Computed values

formula, symmetry, system, functional, V/N [Å³ per atom], experiment
NbP, P-6m2, -, vdW-DF-C09, 16, -
HfZrC2, R-3m, under 2.5 GPa, SevenNet-l3i5 (machine-learned potential), 13, -
ZrPtS4, P2/m, -1.5% uniaxial strain along [010], PET-MAD-S 1.6+D3(BJ) (machine-learned potential), 21, -
V4Nb2N3, C2/m, -, MACE-MPA-0 (machine-learned potential), 12, -
cadmium dolomite (MgCdC2O6), -, "biaxial ε∥ = -1.5%, (0001) plane", PBE, 11, unstrained MgCdC2O6 (R-3): volume = 10.30 Å³/atom (diffraction)
MgCd3ZnTe5, Cm, "biaxial ε∥ = +1%, (001) plane", PBEsol, 33, -
MoReTe4, P-6m2, -, rev-vdW-DF2, 25, -
InF3, R-3c, -, r2SCAN, 15, volume = 15.19 Å³/atom (diffraction)
Ca2CrNiO5, Ima2, -, PBE+U, 13, -
YNbO4, P-4m2, under 12 GPa, PBE, 11, YNbO4 (C2/c) at ambient pressure: volume = 12.22 Å³/atom (diffraction)
Ga6ScInN8, R-3m, -, PBE, 10, -
HfZrSe4, P-3m1, -, PET-OMAD-S+D3(BJ) (machine-learned potential), 23, -